Computed values

- C8H12BClN4Se2Zn [P-1, no. 2]: r2SCAN+SOC bandgap (r2SCAN, SOC included) 3.55 eV
- Cs4Au2BiSb [Amm2]: r2SCAN+SOC bandgap (r2SCAN, SOC included) 1.21 eV
- ordered PbZr0.5Ti0.5O3 [R3, no. 146]: r2SCAN+SOC bandgap (r2SCAN, SOC included) 2.97 eV
- Hf2Pd2AlSb [I-42d]: r2SCAN+SOC bandgap (r2SCAN, SOC included) 0.55 eV
- RbCeAuTe3 [Cmcm, no. 63]: r2SCAN+SOC bandgap (r2SCAN, SOC included) 0.34 eV
- SrSiN2 [Cmce]: r2SCAN+SOC bandgap (r2SCAN, SOC included) 3.15 eV [observed: SrSiN2 (P21/c): band gap = 4.2 eV (powder, diffuse reflectance)]
- C18H14N2O4Zn [C2/c]: r2SCAN+SOC bandgap (r2SCAN, SOC included) 3.49 eV
- Cs3PdBr5 [P4/mbm, no. 127]: r2SCAN+SOC bandgap (r2SCAN, SOC included) 1.78 eV
- Ba5OS4 [I4]: r2SCAN+SOC bandgap (r2SCAN, SOC included) 2.60 eV
- C9H16N3O5P [P-1, no. 2]: r2SCAN+SOC bandgap (r2SCAN, SOC included) 3.42 eV
- C11H10ClN3O [P-1, no. 2]: r2SCAN+SOC bandgap (r2SCAN, SOC included) 3.55 eV
- Ca2SnS4 [Ama2]: r2SCAN+SOC bandgap (r2SCAN, SOC included) 3.03 eV [observed: Ca2SnS4 (orthorhombic): band gap = 2.32 eV]